Simulation summary

crystal & symmetry & case & functional & remark & result & expt. \\
\hline
KTlCl4 & I41/a & - & TM & - & volume 29 Å³/atom & volume = 30.33 Å³/atom (diffraction) \\
NiHfGe₂ & P4/nmm & - & hybrid DFT (HSE06) & - & density of states within about 0.4 eV of the Fermi level 0.433 states/eV per atom & - \\
Zn₂CdMgSe₄ & I-42m & substitutional copper impurity at the magnesium site, 1 in 5 & DFT (PBEsol) & - & substitution energy 2.7 eV & - \\
beta-indium(II) selenide & P6₃/mmc & substitutional silicon impurity at the indium site, 1 in 16 & LAK & doubtful: it includes the strain energy of another functional's geometry & substitution energy 2.4 eV & - \\
(110)-oriented Ti₃HfC₂N₂ surface & P4mm & 4.4 Å film & hybrid DFT (HSE06) & - & theoretical band gap 0.0 eV & - \\
Ca5Zn4Ga & P4/mmm & (101) surface, 14.2 Å film & SG4 & - & density of states within about 0.2 eV of the Fermi level 0.688 states/eV per atom & - \\
(001)-oriented Ir₂O₂F₃ surface & C2/c & 13.6 Å film & DFT (PBEsol) & - & density of states within about 0.2 eV of the Fermi level 0.642 states/eV per atom & - \\
anticotunnite dilithium oxide & - & substitutional palladium impurity at the lithium site (3-fold site), 12.5% Pd & DFT (PBEsol) & - & net spin moment of the cell 1 μB; largest spin moment on one atom 0.651 μB & - \\